Calculated properties

BaZn2 (Imma) by DFT (PBE) → net spin moment 0.00 μB/atom
LiYZnAl (F-43m) by r2SCAN meta-GGA → formation energy from the elements -0.25 eV/atom
SrMgSbH (P3m1) by r2SCAN meta-GGA → net spin moment 0.00 μB/atom
CaGaSn (Pnma) by r2SCAN meta-GGA → crystallographic density D_x 5.07 g/cm3, energy above the convex hull of competing phases 84 meV/atom, cohesive energy E_c 3.24 eV/atom, Fermi-level density of states 0.38 per eV per atom
LaReN₂ (P4/mmm) by r2SCAN meta-GGA → formation energy from the elements -1.06 eV/atom
YGe2 (Cmcm) by r2SCAN meta-GGA → net spin moment 0.00 μB/atom
LaBiO2Te (I4mm) by HSE06 hybrid DFT → calculated smallest valence-to-conduction band separation at the same k-point 1.82 eV, crystallographic density D_x 7.99 g/cm3, energy above the convex hull of competing phases 69 meV/atom
scandium oxychloride (ScOCl) (R-3m) by r2SCAN meta-GGA (remark: or more) → largest principal value of the conduction-band effective mass tensor 50 m₀
Y₄SiS₃ (I4/mmm) by isotropic Eliashberg theory in PBEsol → isotropic Eliashberg T_c 0.0 K
YSiB (P-6m2) by r2SCAN meta-GGA → net spin moment 0.00 μB/atom
defect chalcopyrite HgIn₂Te₄ (I-4) by r²SCAN+rVV10 (remark: without LO-TO splitting) → highest-frequency Γ mode without LO–TO splitting 178 cm-1
CsMoO₂(AsO₄) (Fddd) by HSE06 hybrid DFT → calculated smallest valence-to-conduction band separation at the same k-point 4.18 eV
PdInSn (Pnma) by r2SCAN meta-GGA → solar absorptance of a flat surface 29 %, Q_LSP (−ε′/ε″) at 633 nm 0.06, spectral reflectance at 633 nm 58 %, T_vis (daylight, 10 nm thick film) 15 %, reflectance difference between polarizations at 633 nm 4 points
skutterudite Sn3Ir2Te3 (R-3) by r2SCAN meta-GGA → ion-clamped dielectric constant 16.05
Ag₂ScO₂ (P-3m1) by r2SCAN meta-GGA → formation energy from the elements -1.93 eV/atom
Ba₂LuSbS₂ (I4/mmm) by HSE06 hybrid DFT → calculated E_g 0.49 eV
K₂Cu₂HfTe₄ (C222) by r²SCAN+rVV10 → lowest optical phonon frequency at Γ 55 cm-1, highest phonon frequency 215 cm-1
LiTmO2 (Pnma) by r2SCAN meta-GGA → ε(0) 13.5
NiPS (P213) by r2SCAN meta-GGA → V/N 14.2 Å³ per atom; vs experiment: volume = 14.16 Å³/atom (diffraction)
AlB2-type LuB2 (P6/mmm) by r²SCAN, for the best-conducting or the mean polarisation → lowest plasmon energy for the most conductive or the average polarisation 19.48 eV
SrYPt₂Sb₂ (P-3m1) by r2SCAN meta-GGA → electrical resistivity of a square nanowire 8 nm wide at 300 K (r2SCAN) 37.1 micro-ohm cm
SnN₂H₂ (I-42d) by r²SCAN+rVV10 → crystallographic density D_x 3.60 g/cm3, energy above the convex hull of competing phases 158 meV/atom, cohesive energy E_c 3.60 eV/atom
(HBr)(HI)3 (R3) by r²SCAN+rVV10 → V_zz(I) 93.38 10²¹ V/m², η_Q(I) 0.11, highest ¹²⁷I NQR frequency 464.9 MHz
Pb₂InS₂I (R3m) by r²SCAN with spin-orbit coupling → spin splitting at the top of the valence band with the r2SCAN meta-GGA 5 meV, α_R (VBM, r2SCAN) 0.32 eV Å, single-axis spin fraction at the valence band edge in r²SCAN 50 %, spin splitting at the bottom of the conduction band with the r2SCAN meta-GGA 214 meV, r2SCAN Rashba coefficient α_R at the CBM 1.88 eV Å
NaPdSn (Pnma) by PBEsol, at 300 K with vibrations → PBEsol volume at 300 K including vibrational effects 21.69 Å³ per atom
ScZr₂CTe (Cmcm) by r2SCAN meta-GGA → net spin moment 0.00 μB/atom
ordered RhGa₀.₅Al₀.₅ (P4/mmm) by r2SCAN meta-GGA → formation energy from the elements -0.95 eV/atom
IST (In₃SbTe₂) (P-3m1) by r²SCAN+rVV10, from the optical spectrum → plasma frequency of the conduction electrons 5.72 eV
YHBr (R-3m) by DFT (PBE) → formation energy from the elements -1.28 eV/atom
SrMg₃Sb₂H₂ (P-3m1) by r2SCAN meta-GGA → V/N 22.1 Å³ per atom
KAsS2 (C2/c) by r²SCAN+rVV10 → lowest optical phonon frequency at Γ -9 cm-1, highest zone-centre vibrational frequency including the LO shift 385 cm-1
YCoC₂ (Amm2) by r²SCAN+rVV10 → net spin moment 0.00 μB/atom